Simulation summary

Ba3SrNb2O9 (space group P6_3/mmc, hexagonal), uniaxial [1-100] strain of -0.75% | GGA-PBEsol | unit-cell edge length a: 5.957 angstrom | unit cell dimension c: 15.91 angstrom | theoretical density: 5.607 g/cm^3 | average distance from each atom to its closest neighbor: 2.149 angstrom | shortest bond length from O to its first coordination sphere: 1.873 angstrom | d_max from O to its first coordination shell: 2.153 angstrom [experiment: unstrained Ba3SrNb2O9 (P63/mmc): a = 6.064, c = 15.38 Å (diffraction)]
Ba2TiSnO6 (space group P4/mmm, tetragonal), -1% isotropic strain within the (110) plane | GGA-PBE | unit-cell edge length a: 4.111 angstrom | unit cell dimension c: 8.115 angstrom | theoretical density: 6.506 g/cm^3 | average distance from each atom to its closest neighbor: 2.182 angstrom | shortest bond length from Ti to its first coordination sphere: 1.951 angstrom | d_max from Ti to its first coordination shell: 2.055 angstrom